r²SCAN+rVV10 gives TiPtSeSTe2 in P1 a formation enthalpy of -0.8 eV per atom. PET-OMat-S (machine-learned potential) gives a neutral titanium-on-aluminum antisite (Ti_{Al}) in TiMn₂Al in P4/mmm (32-atom supercell, referenced to the pure elements) an E_f of 0.2 eV. PET-OMAD-S (machine-learned potential) gives the (101) surface of Nb5Ga3 in I4/mcm (9.0 Å film) a specific surface energy of 2.1 J m-2. DFT-PBEsol gives Rb₂AgRhCl₆ in P3̄m1 a K0 of 12 GPa. PET-MAD-S 1.6 (machine-learned potential) gives a (0 1 0) slab of In₃Al₂N₃P₂ in Cm (slab thickness = 7.2 Å) a specific surface energy of 0.9 J m-2. DFT-PBEsol gives a (100) film of BaCoNiP₂ (thickness of about 8 Å, with substitution of the outermost Ba by Ca) a work function φ of 4.2 eV. DFT-PBEsol gives MnS in I4̄m2 a maximum spin magnetic moment on a single atom of 3.784 μ_B. When MnS (α, Fm-3m) is measured, the ordered moment is 5 μB (for Mn, low temperature, neutron diffraction). r²SCAN+rVV10 predicts that Ti₄CoGe₃ in I4/mcm has a mean density of states in a window of roughly ±0.4 eV centred on EF of 0.903 states/eV per atom. GFN1-xTB (tight binding) gives the neutral nitrogen vacancy (V_{N}) (site 3 of 3) in B₆N₃P₂As in P3m1 (periodic cell with 48 atoms) a mean density of states in a window of roughly ±0.4 eV centred on EF of 0.078 states/eV per atom. hybrid DFT (HSE06) gives a neutral Ga vacancy (next to 2 Ag, 8 Ga and 2 Sn) in AgGa6Sn in P4/mmm (32-atom cell) a mean density of states in a window of roughly ±0.4 eV centred on EF of 0.369 states/eV per atom. HISS predicts that the (100) surface of AgIn2SbTe2 in Cmc21 (13.7 Å film) has an ionisation energy of 5.0 eV. LDA+U gives a (0 1 0) slab of CsZnAs in C2/m (slab thickness = 6.3 Å) (remark: doubtful: it includes the strain energy of another functional's geometry) a specific surface energy of 0.5 J m-2. DFT-PBEsol predicts that Zn substituting for Fe (next to 8 Fe) in Fe3Al in Fm-3m (1 in 24) (remark: doubtful) has a total magnetic moment per cell of 43.74 μ_B. DFT-PBEsol predicts that a neutral indium-on-silver antisite (In_{Ag}) (site 4 of 7) in Ag₁₃In₃ in Amm2 (periodic cell with 32 atoms) has a mean density of states in a window of roughly ±0.4 eV centred on EF of 0.271 states/eV per atom. optPBE-vdW gives a (0 1 0) slab of InGa₂Al₂Sb₅ in Cm (slab thickness = 8.8 Å) a theoretical band gap of 0.8 eV. r²SCAN+rVV10 gives W4Ir4MnCo7 in Cm (close pair) a mean density of states in a window of roughly ±0.4 eV centred on EF of 0.610 states/eV per atom, a degree of spin polarisation around EF of -7.09 %, a total magnetic moment per cell of 17.35 μ_B and a maximum spin magnetic moment on a single atom of 3.185 μ_B. rVV10 gives I substituting for Cl in N5S5Cl in C2/c (1 in 4) a substitutional energy of 0.6 eV. r²SCAN+D3(BJ) predicts that a (101̄0) slab of TiPdIn in P6₃/mmc (slab thickness = 12.0 Å) has a specific surface energy of 2.1 J m-2. DFT (r2SCAN) gives Co₂PtNiCu₄ in P3m1 an atomic volume of 12 Å³/atom. DFT (r2SCAN) predicts that a (1 0 0) slab of Rh₈In in I4/mmm (slab thickness = 8.1 Å) has a mean density of states in a window of roughly ±0.2 eV centred on EF of 1.687 states/eV per atom. DFT-PBEsol gives CeAgCd₂ in Fm3̄m a net magnetization of 0.2 Bohr magnetons per atom. DFT-PBEsol predicts that a neutral La vacancy in La2CoCrO6 in R-3 (40-atom cell) has a total magnetic moment per cell of 9 μ_B and a maximum spin magnetic moment on a single atom of 1.881 μ_B. hybrid DFT (HSE06) gives Ta6Mo2W3Co in Immm an atomic volume of 16 Å³/atom. DFT-PBEsol gives C15 EuPt₂ a net magnetization of 2.3 Bohr magnetons per atom. Experimentally, it has a net moment of 2.33 μB/atom (by magnetisation measurements, on a single crystal).